DFT results

| formula | symmetry | case | functional | remark | result | experimental value |
|---|---|---|---|---|---|---|
| RaThBr6 | Pc, #7 | - | r2SCAN+rVV10 | - | calculated minimum vertical gap between the valence and conduction bands 4.43 eV | - |
| CsLiSnSe2 | Pnma, #62 | - | r2SCAN+rVV10 | - | calculated band gap Eg 0.72 eV | - |
| dolomite (CaMg(CO3)2) | - | - | hybrid DFT (HSE06) | - | calculated minimum vertical gap between the valence and conduction bands 7.73 eV; density ρ 2.85 g cm⁻³; energy relative to competing phases -4 meV per atom | density 2.866 g/cm³ (dolomite, 299 K) |
| Cs4BaU3O12 | Im-3 | - | Slack's formula on r2SCAN's elastic constants | - | phonon thermal conductivity at T = 300 K (Slack model) 5.4 W m⁻¹ K⁻¹ | - |
| Y3Rh8B6 | Fmmm, #69 | - | DFT (r2SCAN) | - | volume per atom 13.3 Å³/atom | - |
| UPtAs | P63/mmc, #194 | - | the free ion's multiplets | - | μ_eff (free f ion, 300 K) 3.7 μB | - |
| AlAsO4 | Cmmm, #65 | - | DFT (PBE) | - | density ρ 4.93 g cm⁻³; cohesive energy per atom 5.06 eV atom⁻¹ | AlAsO4 (P3121): density 3.25 g/cm³ |
| SrLu2O4 | Fd-3m | - | r2SCAN+U | - | volume per atom 15.8 Å³/atom | - |
| H2Cl2O5 | P1, #1 | - | r2SCAN+D4 | - | volume per atom 13.7 Å³/atom | - |
| MnRh2Si2 | Pnma, #62 | - | DFT (r2SCAN) | - | volume per atom 14.2 Å³/atom | - |
| Ba2VSb2 | Ibam, #72 | - | r2SCAN+rVV10 | - | volume per atom 36.0 Å³/atom | - |
| Bi2Th5S13 | R-3m, #166 | - | r2SCAN+rVV10 | - | ΔEf -1.69 eV atom⁻¹ | - |
| Rb2TlScI6 | Fm-3m, #225 | - | HSEsol | - | calculated minimum vertical gap between the valence and conduction bands 3.31 eV; calculated band gap with SOC 3.06 eV; density ρ 4.28 g cm⁻³; energy relative to competing phases 55 meV per atom | - |
| CaMn2PdO6 | Cmmm | - | r2SCAN+U | - | largest local moment 2.73 μB; magnetization 0.00 T; energy of the lowest non-ferromagnetic order relative to the ferromagnetic state -1 meV per magnetic atom | - |
| Mg2HF3 | C2/m | - | hybrid DFT (HSE06) | - | total magnetic moment per atom 0.00 Bohr magnetons per atom | - |
| TmBO3 | Ama2 | - | DFT (r2SCAN) | 4f moments left out | total magnetic moment per atom 0.00 Bohr magnetons per atom | - |
| Lu3FeO6 | Cm, #8 | - | DFT (r2SCAN) | - | density ρ 8.28 g cm⁻³; cohesive energy per atom 6.67 eV atom⁻¹ | - |
| Li9Ag3Bi4 | P-43m, #215 | - | DFT (r2SCAN) | - | density ρ 6.55 g cm⁻³; energy relative to competing phases 25 meV per atom; cohesive energy per atom 2.44 eV atom⁻¹ | - |
| Fe2Co | P-3m1 | - | DFT (r2SCAN) | - | volume per atom 11.5 Å³/atom | - |
| CsK2Au3Sb2 | R-3m, #166 | - | r2SCAN+rVV10 | - | volume per atom 31.1 Å³/atom | - |
| Fe2OF4 | Cc, #9 | - | r2SCAN+U | - | ΔEf -2.38 eV atom⁻¹ | - |
| Na3SbO4 | P2/c, #13 | - | hybrid DFT (HSE06) | - | total magnetic moment per atom 0.00 Bohr magnetons per atom | - |
| Re2P | Pnma, #62 | no spin | DFT (r2SCAN) | - | rigidity modulus 197 GPa; Young's modulus (Y) 489 GPa | - |
| UBr2Cl | P21/m, #11 | - | r2SCAN+rVV10 | - | rigidity modulus 19 GPa; Young's modulus (Y) 49 GPa | - |
| MnCoSb2 | P-3m1, #164 | - | DFT (r2SCAN) | - | total magnetic moment per atom 1.09 Bohr magnetons per atom | - |
| Cs3CuS2 | R-3c, #167 | - | r2SCAN+rVV10 | - | total magnetic moment per atom 0.00 Bohr magnetons per atom | - |
| Ta5Os4Ir7 | P-42m, #111 | - | DFT (PBE) | - | calculated band gap Eg 0.00 eV | - |
| zircon-type SmVO4 | - | - | DFT (PBE) | - | bulk modulus B0 119 GPa | bulk modulus 129 GPa (powder, high-pressure X-ray diffraction in methanol-ethanol-water) |
| Cu2S | C2/c, #15 | - | hybrid DFT (HSE06) | - | calculated minimum vertical gap between the valence and conduction bands 1.55 eV | Cu2S (γ): smallest direct gap 1.83 eV (film, 300 K, transmission and reflection) |
| YVO4 | I41/amd, #141 | - | DFT (r2SCAN) | - | density ρ 4.24 g cm⁻³; energy relative to competing phases -200 meV per atom; cohesive energy per atom 6.65 eV atom⁻¹ | density 4.22 g/cm³ (298 K) |
| ErPdB4 | Imma, #74 | - | DFT (r2SCAN) | - | ΔEf -0.57 eV atom⁻¹ | - |
| Ac2ZnNiO5 | Ima2 | - | r2SCAN+U | - | volume per atom 14.4 Å³/atom | - |